First-principles data

Measurements on TaAl3 (I4/mmm) find a volume of 15.75 Å³/atom (293 K, diffraction). At the PET-OMAD-S (machine-learned potential) level, D022 TaAl3 (space group No. 139) shows a volume of 15.6 A^3/atom.
In the lab, unstrained IrO2 (P42/mnm) shows a = 4.497, c = 3.142 Å (powder X-ray diffraction). In the lab, unstrained IrO2 (tetragonal, P42/mnm) shows a density of 11.66 g/cm³. At the PBEsol level, rutile-type IrO2 (-0.75% equibiaxial strain in (100)) shows a lattice parameter c of 3.130 Å, a density of 11.86 g/cc, a mean distance to the closest neighbouring atom of 1.951 Å, a minimum first-shell coordination distance d_min of Ir of 1.951 Å, a longest center-to-vertex distance in the Ir coordination polyhedron of 1.982 Å and an out-of-plane strain normal to (100) of 1.111 %.
At the PET-OMAD-S (machine-learned potential) level, RuSe2 (space group No. 205) (pressurized to 4.5 GPa) shows an incompressibility of 168 GPa.
According to r2SCAN, BaZn (space group No. 221) has a density of states within about 0.2 eV of the Fermi energy of 0.740 states/eV per atom, an average band velocity magnitude at EF of 6.335 10⁵ m/s, a ħω_p (directional average) of 4.946 eV and a bulk resistivity × MFP, directional mean of 13.70 10⁻¹⁶ Ω m².